## hexagonal zinc monoselenide
MACE-MPA-0 (machine-learned potential) results
volume: 23.8 Å³/atom
measured: volume 22.39 Å³/atom (diffraction)

## Al2In3N5 [R3m], same cell size and shape as In3Ga2N5
HSE06 results
calculated energy gap: 1.29 eV
measured: Al0.40In0.60N (alloy, P63mc): optical gap 2.3 eV (film, 298 K, apparent gap, high residual carrier concentration, optical transmittance)

## zirconium(IV) silicate [P4/nbm]
rSCAN results
calculated minimum vertical band gap: 3.937 eV

## N5Nb3Ti2 [P-6m2], ε_biax = +0.8% in the (0001) plane
LDA results
cell parameter a: 2.920 Å
unit-cell edge length c: 13.79 Å
density ρ: 7.251 g/cm^3
⟨d_NN⟩: 2.169 Å
min. Ti–1NN distance: 2.135 Å
d_max from Ti to its first coordination shell: 2.171 Å